First-principles data

Q: What does HSE06 give for Sc2SbTe [R3m] (remark: doubtful: it includes the strain energy of another functional's geometry)?
A: The ΔE relative to R3̄m is 47.02 meV/atom.

Q: What does PET-MAD-S 1.6 (machine-learned potential) give for zircon lutetium orthovanadate (-1.2% uniaxial strain along [001])?
A: The E_strained − E_unstrained is 1.510 meV/atom and the longitudinal stress in uniaxial tension (+) or compression (−) is -3.190 GPa.

Task: estimate the PBEsol result for SrCs₂S₂O₈ [R3̄m].
Answer: volume 16.4 Å³/atom

Q: What does PET-OMat-S (machine-learned potential) give for Al8N5P3 [P3m1]?
A: The formation energy from the elements is -0.87 eV/atom.

Q: What does PBEsol give for CuIrMg₄ [I422] (at 10 GPa)?
A: The volume is 16.0 Å³/atom.

Q: What does LDA give for Ta4CoSi [I422]?
A: The D(E) averaged from about 0.4 eV below to about 0.4 eV above EF is 0.852 states/eV per atom.

Q: What does TPSS give for Rb₂AsCl₅ [I4mm] (remark: doubtful)?
A: The electron effective mass is 1.13 m_e.

Task: estimate the PBEsol result for MoZrHf₂Si₂ [Fmm2] (remark: without LO-TO splitting).
Answer: highest Γ-point phonon frequency 394 cm-1

Task: estimate the PET-OMAD-S (machine-learned potential) result for PtScAs [F4̄3m] (remark: without LO-TO splitting).
Answer: highest Γ-point phonon frequency 245 cm-1

Task: estimate the r2SCAN result for TaLaN₂Te [P4mm].
Answer: formation energy from the elements -1.43 eV/atom

Q: What does PBEsol give for Zn₂NH [R3̄m]?
A: The D(E) averaged from about 0.2 eV below to about 0.2 eV above EF is 0.170 states/eV per atom and the average electron speed at the Fermi level is 3.739 10⁵ m/s.

Q: What does WC give for MgSe (magnesium selenide) [Pmmn]?
A: The computed direct band gap is 2.664 eV.
Experimentally, MgSe (zinc blende, F-43m) has a band gap of 4.05 eV (300 K).

Q: What does rev-vdW-DF2 give for IrTeCl [P3m1]?
A: The electron effective mass is 0.86 m_e.

Q: What does PBEsol give for YCo2Sn [Fm-3m]?
A: The magnetic moment is 0.26 Bohr magnetons per atom.

Q: What does MACE-MPA-0 (machine-learned potential) give for MgMoO₄ (magnesium molybdate) [C2/c] (remark: doubtful: it includes the strain energy of another functional's geometry)?
A: The ΔE relative to Cmcm is 47.56 meV/atom.

Task: estimate the r2SCAN result for PbSi₂CGe₂ [P3m1] (+3% biaxial strain in the (11-20) plane) (remark: without LO-TO splitting).
Answer: highest Γ-point phonon frequency 694 cm-1

Task: estimate the LDA result for TaLiTe₂ [P6₃/mmc].
Answer: electron effective mass 0.40 m_e

Task: estimate the HSE06 result for Sc2HfRh2 [P-3m1].
Answer: lowest optical phonon frequency at Γ (imaginary shown as negative) 128.5 cm-1

Task: estimate the PBEsol result for IrNi4 [I4/m].
Answer: elastic stiffness c13 206.3 GPa, elastic stiffness c33 334.3 GPa, elastic stiffness c44 155.5 GPa, maximum spin magnetic moment on a single atom 0.277 μ_B, ν (Hill average) 0.307 and longitudinal sound speed in the polycrystalline material 5.619 km/s

Q: What does SevenNet-l3i5 (machine-learned potential) give for Sr2CN2F2 [P-3m1] (-0.5% uniaxial strain along [1-100]) (remark: without LO-TO splitting)?
A: The highest Γ-point phonon frequency is 2136 cm-1.

Task: estimate the PBEsol result for TaGe₂ (tantalum digermanide) [Fddd].
Answer: volume 15.9 Å³/atom
Experiment gives TaGe2 (P6222) a volume of 15.79 Å³/atom (diffraction).

Q: What does HSE06 give for TiSi₂C₃ [P3m1] (at 10 GPa)?
A: The computed direct band gap is 2.012 eV.

Q: What does N12 give for Bi₂CaSrO₆ [R3]?
A: The volume is 15.1 Å³/atom.

Task: estimate the M06-SX result for V₂ScLuO₈ [I4̄m2].
Answer: computed direct band gap 5.050 eV

Task: estimate the PBEsol result for Al₃CoLa₃Si₂ [P6̄2m].
Answer: elastic stiffness c33 153.5 GPa, elastic stiffness c44 80.25 GPa, ν (Hill average) 0.244, longitudinal sound speed in the polycrystalline material 5.259 km/s, transverse acoustic velocity vT in polycrystalline form 3.060 km/s and Debye temperature derived from elastic moduli 367.3 K

Q: What does r2SCAN+D3(BJ) give for In₂CsFrS₄ [C2]?
A: The volume is 34.4 Å³/atom.

Q: What does r2SCAN give for In₂ScYN₄ [Pmm2] (-1% uniaxial strain along [001])?
A: The E_strained − E_unstrained is 1.281 meV/atom and the longitudinal stress in uniaxial tension (+) or compression (−) is -2.980 GPa.

Task: estimate the PBEsol result for Mg6Hf2ZrIn3 [C2/m] (at 8 GPa).
Answer: volume 18.9 Å³/atom

Task: estimate the r2SCAN-L result for BaN2 [C2/c] (on the lattice of RaN2).
Answer: D(E) averaged from about 0.2 eV below to about 0.2 eV above EF 0.558 states/eV per atom

Task: estimate the revTPSS result for In₂Ge₂ScGaSe₆ [C2].
Answer: D(E) averaged from about 0.4 eV below to about 0.4 eV above EF 0.251 states/eV per atom

Q: What does LDA give for Zr₂Hf₃S₆Se₄ [P3m1] (remark: doubtful: the gap is so narrow that the bands may be crossed or inverted)?
A: The computed electronic band gap is 0.14 eV.

Q: What does r2SCAN give for Pt3Hg2 [P-3m1]?
A: The lowest optical phonon frequency at Γ (imaginary shown as negative) is 31.44 cm-1.